formula	space group	system	method	remark	result	lab value
BaSr3Hf4O12	P4/mmm	-	r²SCAN	-	crystallographic density Dx 7.681 g cm⁻³; mean distance to the closest neighbouring atom 2.231 angstrom; a 4.133 angstrom; length of lattice vector c 16.53 angstrom; average distance from the Hf site to its 6 nearest neighbors 2.066 angstrom	-
rock-salt HgS	-	-	r²SCAN	-	crystallographic density Dx 9.189 g cm⁻³; mean distance to the closest neighbouring atom 2.760 angstrom; a 5.520 angstrom; average distance from the Hg site to its 6 nearest neighbors 2.760 angstrom	HgS (cinnabar, P3121): density 8.12 g/cm³ (293 K)
AgAlSnS4	I-4	-	r²SCAN	-	crystallographic density Dx 3.746 g cm⁻³; mean distance to the closest neighbouring atom 2.325 angstrom; a 5.787 angstrom; length of lattice vector c 10.11 angstrom; mean interatomic distance between sulfur and its 3 nearest neighbouring atoms 2.412 angstrom	-
W5Ti3	Cmmm, no. 65	-	r²SCAN	-	crystallographic density Dx 13.94 g cm⁻³; mean distance to the closest neighbouring atom 2.732 angstrom; a 6.315 angstrom; b lattice parameter 8.940 angstrom; length of lattice vector c 4.485 angstrom; average distance from the Ti site to its 8 nearest neighbors 2.742 angstrom	-
CuTaGe2	P4/mmm, no. 123	-	r²SCAN	-	crystallographic density Dx 10.62 g cm⁻³; mean distance to the closest neighbouring atom 2.723 angstrom; a 4.176 angstrom; length of lattice vector c 3.495 angstrom; average distance from the Ge site to its 12 nearest neighbors 2.800 angstrom	-
CuPdSc	I4mm, no. 107	-	r²SCAN	-	crystallographic density Dx 7.514 g cm⁻³; mean distance to the closest neighbouring atom 2.744 angstrom; a 3.347 angstrom; length of lattice vector c 8.477 angstrom; average distance from the Sc site to its 10 nearest neighbors 2.775 angstrom	-
Sn3InO	Pm-3m	-2% biaxial strain in the (001) plane	r²SCAN	-	crystallographic density Dx 7.183 g cm⁻³; mean distance to the closest neighbouring atom 2.600 angstrom; shortest bond length from Sn to its first coordination sphere 2.385 angstrom; largest Sn–ligand distance in the first coordination shell 2.474 angstrom; strain along the (001) plane normal 1.675 %	-
ZnLi2AsS4	I-42m, no. 121	-	r²SCAN	-	crystallographic density Dx 2.860 g cm⁻³; mean distance to the closest neighbouring atom 2.353 angstrom; a 5.362 angstrom; length of lattice vector c 11.40 angstrom; average distance from the Li site to its 4 nearest neighbors 2.409 angstrom	-
Sn2Ag3Pd3	P-6m2, no. 187	-	r²SCAN	-	crystallographic density Dx 10.61 g cm⁻³; mean distance to the closest neighbouring atom 2.859 angstrom; a 5.854 angstrom; length of lattice vector c 4.644 angstrom; average distance from the Pd site to its 12 nearest neighbors 2.895 angstrom	-
RhRuCaP2	I-4m2, no. 119	-	r²SCAN	-	crystallographic density Dx 6.429 g cm⁻³; mean distance to the closest neighbouring atom 2.498 angstrom; a 4.002 angstrom; length of lattice vector c 9.867 angstrom; average distance from the Ca site to its 16 nearest neighbors 3.132 angstrom	-
ScAgSe2	R-3m, no. 166	-	r²SCAN	-	crystallographic density Dx 5.859 g cm⁻³; mean distance to the closest neighbouring atom 2.767 angstrom; a 3.930 angstrom; length of lattice vector c 19.75 angstrom; average distance from the Sc site to its 6 nearest neighbors 2.729 angstrom	ScAgSe2 (orthorhombic, AgErSe2 type, P212121): density 5.33 g/cm³ (X-ray density)
In2ZnRh2La	Cccm, no. 66	-	r²SCAN	-	crystallographic density Dx 8.724 g cm⁻³; mean distance to the closest neighbouring atom 2.785 angstrom; a 5.721 angstrom; b lattice parameter 9.972 angstrom; length of lattice vector c 8.538 angstrom; mean interatomic distance between zinc and its 8 nearest neighbouring atoms 2.772 angstrom	-
Cs4Sr4P2BiAs	I4mm	-	r²SCAN	-	crystallographic density Dx 3.991 g cm⁻³; mean distance to the closest neighbouring atom 3.312 angstrom; a 7.783 angstrom; length of lattice vector c 16.87 angstrom; mean interatomic distance between arsenic and its 4 nearest neighbouring atoms 3.119 angstrom; mean interatomic distance between bismuth and its 4 nearest neighbouring atoms 3.360 angstrom	-
PbSiC3	R-3m	-	r²SCAN+rVV10	-	crystallographic density Dx 5.846 g cm⁻³; mean distance to the closest neighbouring atom 1.724 angstrom; a 3.149 angstrom; length of lattice vector c 53.85 angstrom; average distance from the Pb site to its 4 nearest neighbors 2.529 angstrom	-
CdAgY4	P4/mmm, no. 123	-	r²SCAN	-	crystallographic density Dx 5.661 g cm⁻³; mean distance to the closest neighbouring atom 3.187 angstrom; a 3.612 angstrom; length of lattice vector c 12.95 angstrom; average distance from the Cd site to its 12 nearest neighbors 3.358 angstrom	-
KHI2	I4/mcm	-	r²SCAN	-	crystallographic density Dx 3.489 g cm⁻³; mean distance to the closest neighbouring atom 2.357 angstrom; a 8.045 angstrom; length of lattice vector c 8.647 angstrom; mean interatomic distance between potassium and its 8 nearest neighbouring atoms 3.692 angstrom	-
Co4NiTi	F-43m, no. 216	-	r²SCAN	doubtful	crystallographic density Dx 8.030 g cm⁻³; mean distance to the closest neighbouring atom 2.453 angstrom; a 6.567 angstrom; average distance from the Ni site to its 16 nearest neighbors 2.752 angstrom	-
TlPF6	R-3, no. 148	-	r²SCAN	-	crystallographic density Dx 5.040 g cm⁻³; mean distance to the closest neighbouring atom 1.790 angstrom; length of lattice vector c 7.424 angstrom; average distance from the P site to its 6 nearest neighbors 1.619 angstrom	TlPF6 (cubic, Fm-3m): density 4.6 g/cm³
Na3O4F	I4/mmm, no. 139	-	r²SCAN	-	crystallographic density Dx 2.659 g cm⁻³; mean distance to the closest neighbouring atom 1.826 angstrom; a 3.343 angstrom; length of lattice vector c 16.98 angstrom; average distance from the Na site to the atoms in its nearest-neighbour shell 2.440 angstrom	-
AuCs2F	Cmcm, no. 63	-	r²SCAN	-	crystallographic density Dx 5.815 g cm⁻³; mean distance to the closest neighbouring atom 2.872 angstrom; a 4.670 angstrom; b lattice parameter 25.11 angstrom; length of lattice vector c 4.693 angstrom; average distance from the F site to its 6 nearest neighbors 3.168 angstrom	-
Ti2CoAl3	R-3m	-	r²SCAN	-	crystallographic density Dx 4.469 g cm⁻³; mean distance to the closest neighbouring atom 2.583 angstrom; a 5.067 angstrom; length of lattice vector c 11.81 angstrom; average distance from the Co site to its 6 nearest neighbors 2.453 angstrom	-
TiZrHfTe6	P312, no. 149	-	r²SCAN+D3(BJ)	-	crystallographic density Dx 6.769 g cm⁻³; mean distance to the closest neighbouring atom 2.817 angstrom; a 6.783 angstrom; length of lattice vector c 6.668 angstrom; mean interatomic distance between tellurium and its 3 nearest neighbouring atoms 2.850 angstrom	-
PtCr3N	Pm-3m, no. 221	-	r²SCAN	not the ground state; doubtful	crystallographic density Dx 10.98 g cm⁻³; mean distance to the closest neighbouring atom 2.061 angstrom; a 3.807 angstrom; average distance from the Cr site to its 2 nearest neighbors 1.904 angstrom	a = 3.879 Å (experimental column of Table 9.1)
Cd5S2Te3	I-4m2, no. 119	-	r²SCAN	-	crystallographic density Dx 5.414 g cm⁻³; mean distance to the closest neighbouring atom 2.701 angstrom; a 4.478 angstrom; length of lattice vector c 30.87 angstrom; average distance from the Cd site to its 4 nearest neighbors 2.725 angstrom	-